Task: estimate the r2SCAN result for wurtzite GaAs [P63mc] (+1.5% biaxial strain in the (11-20) plane).
Answer: mean atomic volume 23 Å³/atom
When unstrained GaAs (F-43m) is measured, the volume is 22.59 Å³/atom (diffraction).

Q: What does r2SCAN give for V2TiZr2N5 [R3m, No. 160]?
A: The mean atomic volume is 10 Å³/atom.

Task: estimate the HSE06 result for A-type La2O3.
Answer: mean atomic volume 16 Å³/atom
As measured, La2O3 (Ia-3) has a volume of 18.62 Å³/atom (diffraction).

Q: What does r2SCAN give for σ-Ta2Al [P42/mnm, No. 136] (-2.4% (001) biaxial strain)?
A: The mean atomic volume is 16 Å³/atom.

Task: estimate the HSE06 result for MoCr3Al2C2 [P3m1, No. 156] (+0.5% (10-10) biaxial strain).
Answer: mean atomic volume 11 Å³/atom

Task: estimate the r2SCAN result for Nb3Ru6AlNi2 [Immm, No. 71].
Answer: mean atomic volume 14 Å³/atom

Q: What does rev-vdW-DF2 give for MnO4 [P2/m, No. 10] (FM ordering)?
A: The mean atomic volume is 10 Å³/atom.

Q: What does vdW-DF-cx give for K3AlF6 [I4/mmm]?
A: The mean atomic volume is 17 Å³/atom.

Task: estimate the HSE06 result for BaLa2Ir [R-3m] (-0.5% biaxial strain in the (0001) plane).
Answer: mean atomic volume 42 Å³/atom

Q: What does MACE-MPA-0 (machine-learned potential) give for Li2RuO3 [Immm, No. 71]?
A: The mean atomic volume is 9 Å³/atom.

Task: estimate the MACE-MPA-0 (machine-learned potential) result for Na2LiMnH6 [P-3m1, No. 164].
Answer: mean atomic volume 12 Å³/atom

Task: estimate the PBEsol result for LaPt2Ge2 [I4/mmm, No. 139].
Answer: mean atomic volume 19 Å³/atom